| Compound | Space group | Functional | Thermal expansion along c at 300 K by a learned potential [10⁻⁶/K] | measured |
|---|---|---|---|---|
| Al2SiO5 | Pnnm | a learned potential, quasi-harmonic to first order, on a structure that the potential relaxed and DFT didn't | 0.4 | linear thermal expansion coefficient = 2.8 10⁻⁶/K (along c, 300 to 1273 K, powder XRD) |